According to LDA, hexagonal Ba1 Pt3 Si2 (space group #191) has an electronic density of states near the Fermi level (within about 0.2 eV) of 0.546 states/eV per atom.
According to SOGGA, hexagonal B2 Lu1 Rh3 (space group #191) has an electronic density of states near the Fermi level (within about 0.2 eV) of 0.372 states/eV per atom.
According to r²SCAN, B19 TiPd (space group #51) has an electronic density of states near the Fermi level (within about 0.2 eV) of 1.050 states/eV per atom and a Fermi velocity averaged over the Fermi surface of 3.224 10⁵ m/s.
At the LDA level, tetragonal Al2 Ga1 Zr1 (space group #139) (P = 5 GPa) shows an electronic density of states near the Fermi level (within about 0.2 eV) of 0.295 states/eV per atom and a Fermi velocity averaged over the Fermi surface of 6.836 10⁵ m/s.
At the PBEsol level, tetragonal Co1 Hf1 Mn1 Ti1 (space group #99) shows an electronic density of states near the Fermi level (within about 0.2 eV) of 0.582 states/eV per atom, a Fermi velocity averaged over the Fermi surface of 2.715 10⁵ m/s, an isotropic shear modulus μ (Hill approximation) of 73.59 GPa, a VRH Young's modulus of 195.3 GPa, a stiffness matrix element C11 of 335.1 GPa and a stiffness matrix element C12 of 117.9 GPa.
At the PBEsol level, Pd3Cu2Ge (space group Cmmm) (-2% uniaxial strain along [010]) shows an electronic density of states near the Fermi level (within about 0.2 eV) of 0.259 states/eV per atom, an energy relative to the unstrained structure of 1.992 meV atom⁻¹ and a stress along the uniaxial loading direction (positive for tension) of -2.409 GPa.
According to r²SCAN, Heusler MnRh2Al has an electronic density of states near the Fermi level (within about 0.2 eV) of 0.585 states/eV per atom, a Fermi velocity averaged over the Fermi surface of 3.170 10⁵ m/s, a spin polarization P close to the Fermi level of 61.86 % and a maximum local spin moment of 3.836 μ_B.
At the r²SCAN+D3(BJ)-ATM level, rhombohedral Ba1 Cu1 Sr1 Zn1 (space group #160) (in the unit cell of BaSrPtZn) shows an electronic density of states near the Fermi level (within about 0.2 eV) of 0.835 states/eV per atom.
According to PBEsol, monoclinic Ca1 Mn2 Sb2 (space group #11) (in the unit cell of CaMn2Bi2) has an electronic density of states near the Fermi level (within about 0.2 eV) of 0.640 states/eV per atom, a spin polarization P close to the Fermi level of -19.29 % and a maximum local spin moment of 3.558 μ_B. As measured, Ca1 Mn2 Sb2 (P-3m1) has an ordered moment of 3.38 μB (for Mn, by neutron diffraction, on a powder, where another study found 2.8 μB).
According to rMS-RPBEl, tetragonal Bi1 In1 O2 Sc1 (space group #107) (biaxial ε_∥ = -1.2%, (001) plane) has an electronic density of states near the Fermi level (within about 0.2 eV) of 0.212 states/eV per atom, an energy relative to the unstrained structure of 3.488 meV atom⁻¹ and a half-trace of the in-plane stress tensor (compression negative) of -2.244 GPa.
At the r²SCAN level, cubic Pd1 Ru1 Si1 (space group #216) shows an electronic density of states near the Fermi level (within about 0.2 eV) of 0.653 states/eV per atom, a Fermi velocity averaged over the Fermi surface of 5.440 10⁵ m/s, an isotropic shear modulus μ (Hill approximation) of 68.23 GPa, a VRH Young's modulus of 184.7 GPa, a stiffness matrix element C11 of 386.5 GPa and a stiffness matrix element C12 of 122.0 GPa.
At the r²SCAN level, orthorhombic Cu1 Ir2 Y2 (space group #71) (in the unit cell of Y2Ir2Ag) shows an electronic density of states near the Fermi level (within about 0.2 eV) of 0.499 states/eV per atom, a ħω_p (directional average) of 3.835 eV and a ρ_0λ averaged over transport directions of 17.54 10⁻¹⁶ Ω m².
According to HSEsol, Ti2HfRh3 (space group P4/mmm) (on the lattice of Ti2NbRh3) has an electronic density of states near the Fermi level (within about 0.2 eV) of 0.641 states/eV per atom.
According to optB86b-vdW, Ru3Pt2Ni (space group P4/mmm) (+1.5% biaxial strain in the (100) plane) has an electronic density of states near the Fermi level (within about 0.2 eV) of 1.394 states/eV per atom, an energy relative to the unstrained structure of 9.057 meV atom⁻¹ and a half-trace of the in-plane stress tensor (compression negative) of 7.050 GPa.
According to SCAN, V2WTa2 (space group R-3m) has an electronic density of states near the Fermi level (within about 0.2 eV) of 1.291 states/eV per atom.
At the optB86b-vdW level, cubic Hf1 Mg1 Pt1 Zn1 (space group #216) (biaxial ε_∥ = -1.5%, (001) plane) shows an electronic density of states near the Fermi level (within about 0.2 eV) of 0.450 states/eV per atom, a Fermi velocity averaged over the Fermi surface of 4.250 10⁵ m/s, an energy relative to the unstrained structure of 2.134 meV atom⁻¹ and a half-trace of the in-plane stress tensor (compression negative) of -1.432 GPa.